Calculated properties

At the HSE level, a sheet of GeSe shows an ionization energy of 4.87 eV.
According to GGA-PBE, a Co_Ni center in NiAl (P4/mmm) (1-in-16 doping, with -1% equibiaxial strain parallel to (001)) has an electronic DOS in a window of about ±0.4 eV centered on the Fermi energy of 0.464 states/eV per atom.
At the GGA-PBE level, Al₂Ga₂AsPSb₂ (Pm) shows a unit cell dimension a of 7.256 Å, a lattice parameter b of 4.189 Å, a lattice parameter c of 7.271 Å and an angle β between the conventional lattice vectors a and c of 109.3 °.
In experiments on the (110) surface of GaP (F-43m), the surface energy is 1.5 J/m² (single crystal, (110) face, indentation bend fracture). According to DFT-LDA, the (110) surface of zinc-blende GaP (F-43m) (11.7 Å film) has a γ_surf of 1.01 J/m^2.
According to rev-vdW-DF2, WGeSi (I4mm) has an electronic DOS in a window of about ±0.4 eV centered on the Fermi energy of 0.215 states/eV per atom.
According to GGA-PBEsol, the (10-10) surface of TiNbC2 (R-3m) (4.5 Å film) has a γ_surf of 4.27 J/m^2.
At the GGA-PBE level, Al₃Sb₂P (I-4m2) shows a cell volume per atom of 26.8 A^3/atom.
At the HSE06@PBE level, KSbO3 (R-3) shows a calculated bandgap of 4.24 eV.
At the DFT-LDA level, TaNbVN3 (P3m1) shows a unit cell dimension a of 2.858 Å and a lattice parameter c of 8.307 Å.
At the GGA-PBEsol level, CaMgCr₄O₈ (F-43m) (remark: not the ground state) shows a hole effective mass m_h* harmonically averaged over directions of 3.849 m₀, a largest local spin magnetic moment μ_spin of 2.840 Bohr magnetons and an enthalpy of mixing ΔH_mix from the Fd-3m end members MgCr₂O₄ and CaCr₂O₄ of 13.18 meV per atom.
At the r²SCAN level, HfZrTa₂Nb₂N₆ (Cm) (remark: doubtful: it includes the strain energy of another functional's geometry) shows a ΔE_f of -1.46 eV/atom.
According to PBE+D3(BJ), Sc5Cl8 (C2/m) has a unit cell dimension a of 18.25 Å, a lattice parameter b of 3.528 Å, a lattice parameter c of 12.95 Å, a density of 2.809 g/cm3, a mean NN distance of 2.515 Å and an angle β between the conventional lattice vectors a and c of 133.8 °.
Experimentally, TaO2 (I41/a) has a volume of 11.31 Å³/atom (diffraction). According to rev-vdW-DF2, TaO₂ (I4₁/amd) has a cell volume per atom of 11.8 A^3/atom.
According to r2SCAN+rVV10, a neutral V_Sr center in C15 SrRh₂ (24 atoms/cell) has an electronic DOS in a window of about ±0.4 eV centered on the Fermi energy of 1.135 states/eV per atom.
At the PET-OMat-S (machine-learned potential) level, a neutral V_Cu center in Eu₂AgCuP₂ (P-6m2) (24 atoms per supercell, pure elements as reference) shows a formation energy E_f of 0.10 eV.
At the GGA-PBEsol level, the (11-20) face of InBP₂ (R3m) (5.4 Å slab) shows an ionization energy of 4.29 eV.
According to GGA-PBEsol, HfTa2Si6 (C222) has a cell volume per atom of 14.8 A^3/atom.
At the GGA-PBEsol level, Au₂CuSn₃ (P-3m1) shows a ΔE_f of -0.18 eV/atom.
At the DFT-LDA level, a Hg_In center (next to 1 As and 3 Sb) in In₂AlGaSb₃As (P1) (1 out of 8) (remark: doubtful: it includes the strain energy of another functional's geometry) shows a substitutional energy of 0.75 eV.
According to GGA-PBEsol, a neutral V_O center (site 1 of 3) in Ru₄Pb₄O₁₃ (I-4m2) (42 atoms per supercell, pure elements as reference) has a formation energy E_f of 3.79 eV.
According to r²SCAN, a Ge_Bi center in CuAu-type LiBi (1 out of 16) (remark: doubtful: the k-mesh, or the interpolation on it, may be too coarse) has a unit cell dimension a of 3.320 Å and a lattice parameter c of 4.211 Å.
According to WC, a F_O center (3-fold site) in Sr₂HfSnO₆ (C2/m) (with 4.17% fluorine) (remark: doubtful) has a total magnetization of the cell of 0.108 Bohr magnetons and a largest local spin magnetic moment μ_spin of 0.036 Bohr magnetons.
According to PET-OMat-S+D3(BJ) (machine-learned potential), a Zn_Ga center (next to 1 Ga and 3 Se) in ordered GaSe₀.₅S₀.₅ (P-6m2) (1 out of 16) has a substitutional energy of 0.76 eV.
At the LAK level, the (11-20) surface of GaAlP2 (R3m) (5.8 Å film) shows an ionization energy of 5.90 eV.